DFT results

According to HISS, D03 Fe₃Ga (under 2 GPa pressure) (remark: doubtful: the result may have an error that comes from the set-up or the analysis) has a softest optical mode frequency at q = 0 (negative if unstable) of -343.4 1/cm.
At the HISS+SOC level, SrMgC2O6 in R-3 shows a calculated Eg^dir of 8.305 eV.
According to PET-OMat-S (machine-learned potential), MgMnPt₄Au₂N₂ in I4/mmm, no. 139 (remark: not the ground state) has a bulk modulus K of 169 GPa.
At the PBEsol level, TaMo₅ in Cmmm, no. 65 (-1% isotropic strain within the (001) plane) shows a DOS near EF (about ±0.2 eV) of 0.500 states/eV per atom, a total energy per atom referenced to zero strain of 4.359 meV per atom and a half-trace of the in-plane stress tensor (compression negative) of -4.727 GPa.
According to r²SCAN, In4Al2AsSb5 in P3m1 (-2% biaxial strain in the (0001) plane) has an out-of-plane strain ε⊥ for the (0001) orientation of 1.146 %.
According to MACE-MPA-0 (machine-learned potential), Ta4CN3 in Pmm2 has a mean atomic volume of 11.0 A^3/atom.
According to LDA, La₂Zn₂AsSbO₂ in P4mm, no. 99 has a mean atomic volume of 19.1 A^3/atom.
Experimentally, Cd0.5Zn0.5S0.5Se0.5 (wurtzite, P63mc) has a band gap of 2.45 eV (film, 300 K, optical transmission). At the HSE06 level, CdZnSSe in P3m1 shows a calculated VBM–CBM gap of 2.19 eV.
At the r²SCAN level, ThCr2Si2-type GdIr₂Si₂ (-2% isotropic strain within the (001) plane) shows a DOS near EF (about ±0.4 eV) of 0.296 states/eV per atom, a highest Γ-point phonon frequency of the simulation cell of 475.0 1/cm, a maximum spin magnetic moment on a single atom of 7.179 μB, a total energy per atom referenced to zero strain of 17.55 meV per atom and a half-trace of the in-plane stress tensor (compression negative) of -8.680 GPa.
According to r²SCAN, AgZnPO4 in I-4 has a calculated Eg^dir of 2.928 eV.
According to r²SCAN, Fr₂WOCl₅ in I4mm, no. 107 ((001) in-plane biaxial strain of +3%, no out-of-plane cell relaxation) has a softest optical mode frequency at q = 0 (negative if unstable) of 19.35 1/cm.
According to MACE-MPA-0 (machine-learned potential), NaHgBiBr₃Cl₃ in P1, no. 1 (remark: without LO-TO splitting) has a highest phonon wavenumber at q = 0 (without LO–TO splitting) of 241 1/cm.